DFT results

## Al₂CS [P4̄m2, No. 115], at p = 3 GPa
PBEsol results
volume: 14.8 Å³ per atom

## Tl3Ga3S3Te2Se [P31m]
rVV10 results
volume: 29.0 Å³ per atom

## GaCl₂I [C2/m, No. 12], at p = 6 GPa
r²SCAN+rVV10 results
volume: 25.4 Å³ per atom

## Ge₆SiC [R3m, No. 160], +1% strain applied along the [0001] axis
r2SCAN results
volume: 19.8 Å³ per atom

## ZnCu₂GeS₃Te [Cm, No. 8]
SevenNet-l3i5+D3(BJ) (machine-learned potential) results
volume: 20.1 Å³ per atom

## YPO₂S [P3m1, No. 156]
LDA results
volume: 14.4 Å³ per atom

## NiMg₂O₃ [Immm, No. 71], -0.5% strain applied along the [100] axis
PBEsol results
volume: 9.1 Å³ per atom

## SrOBr [C2/m, No. 12]
r²SCAN+D3(BJ) results
volume: 24.4 Å³ per atom

## RbCsGeCl₄ [I4mm, No. 107]
HISS results
volume: 33.2 Å³ per atom

## MgZn2Sb2 [P-3m1]
PBEsol results
volume: 23.0 Å³ per atom

## In₃PSb₂ [P3m1, No. 156]
r2SCAN results
volume: 31.9 Å³ per atom

## gray tin (Sn)
GFN1-xTB (tight binding) results
volume: 34.4 Å³ per atom
observed: volume = 34.19 Å³/atom (diffraction)

## HgBaSe₂ [Amm2, No. 38], +2% strain applied along the [100] axis
PET-MAD-S 1.6 (machine-learned potential) results
volume: 32.3 Å³ per atom
observed: unstrained HgBaSe2 (Pmc21): volume = 30.76 Å³/atom (153 K, diffraction)

## C15 V₂Ta [Fd3̄m, No. 227], -2% strain applied along the [110] axis
PET-OMat-S (machine-learned potential) results
volume: 15.1 Å³ per atom
observed: unstrained V2Ta (Fd-3m): volume = 15.29 Å³/atom (diffraction)

## PdFeMn₂ [Pmm2, No. 25], at p = 4 GPa
PBEsol results
remark: doubtful
volume: 11.6 Å³ per atom

## AlScN₂ [P3m1, No. 156], at p = 10 GPa
r2SCAN results
volume: 11.2 Å³ per atom

## Sn₃Ge₅ [Cm, No. 8], +2% equibiaxial strain in (001)
PBEsol results
volume: 27.8 Å³ per atom

## ilmenite TiNiO₃, -1% strain applied along the [0001] axis
rigid-ion Morse (force field) results
remark: not the ground state
volume: 10.3 Å³ per atom
observed: unstrained TiNiO3 (R-3): volume = 10.11 Å³/atom (diffraction)

## CdMgSeTe [R3m, No. 160], at p = 2 GPa
MS0 results
volume: 29.4 Å³ per atom

## ZnCuZrMg [F4̄3m, No. 216]
r2SCAN results
volume: 16.7 Å³ per atom

## V₆Pb₂BaO₁₈ [C2, No. 5]
r2SCAN results
volume: 15.1 Å³ per atom

## Zn₄CuAu₂ [R3̄m, No. 166]
r2SCAN results
volume: 15.8 Å³ per atom

## Zn₃PbTe₂Se₂ [Cmm2, No. 35]
r2SCAN results
volume: 28.2 Å³ per atom

## CuZn₂Au₆ [P1̄, No. 2]
PBEsol results
volume: 15.6 Å³ per atom